DFT results

We ran MACE-MPA-0 (machine-learned potential) on HgZn6Te7 (space group I-4m2) and found that its compression modulus is 44 GPa.
We ran rVV10 on orthorhombic Rh$_3$AgCu$_2$Al$_2$ (space group Pmmm, No. 47) (+1.6% uniaxial strain parallel to [010]) and found that its computed bandgap is 0.0 eV.
When cubic TaGe (space group F$\bar{4}$3m, No. 216) is calculated with WC, the formation enthalpy is 1.1 eV atom⁻¹.
When cubic Na$_9$PTe$_3$ (space group Pm$\bar{3}$m, No. 221) is calculated with PBEsol, the isotropic Poisson ratio (VRH) is 0.245, the polycrystalline longitudinal elastic wave velocity v$_l$ is 3.780 km s⁻¹, the transverse sound velocity v$_t$ of the polycrystalline aggregate is 2.198 km s⁻¹ and the θ$_D$ from the mean sound velocity is 238.1 K.
We ran r2SCAN+D3(BJ) on triclinic C$_9$H$_5$N (space group P$\bar{1}$, No. 2) (external pressure of 0.5 GPa) and found that its hole conductivity effective mass (directional harmonic mean) is 2.841 mₑ.
When trigonal Hg$_2$CdTe$_3$ (space group P$\bar{3}$m1, No. 164) is calculated with PBEsol+D3(BJ), the near-Fermi-level density of states (DOS, window half-width ≈ 0.2 eV) is 0.456 states/eV per atom.
When Na2Sb2SeS3 (space group C2/m) is calculated with PET-OMAD-S (machine-learned potential), the cell volume per atom is 23 Å3/atom.
When unstrained TiCrP (P-62m) is measured, the volume is 12.96 Å³/atom (diffraction). When TiCrP (space group P-62m) (+0.8% biaxial strain in the (0001) plane) is calculated with HSEsol, the cell volume per atom is 12 Å3/atom.
Measurements on AgSbS2 (C2/c) find a volume of 23.17 Å³/atom (diffraction). When α-AgSbS2 (space group C2/c) (started as C2) is calculated with PET-OMat-S (machine-learned potential), the cell volume per atom is 25 Å3/atom.
When cubic iron monosilicide (FeSi) (space group Pm$\bar{3}$m, No. 221) (-0.5% uniaxial strain parallel to [001]) is calculated with N12, the cell volume per atom is 10 Å3/atom.
We ran optPBE-vdW on tetragonal Ta$_3$Ru (space group P4/mmm, No. 123) (-1.5% (001) biaxial strain) and found that its cell volume per atom is 17 Å3/atom.
When Na2LiAsSe4 (space group I-4) is calculated with TASK, the hole conductivity effective mass (directional harmonic mean) is 1.116 mₑ and the median energy of optical excitations is 6.514 eV.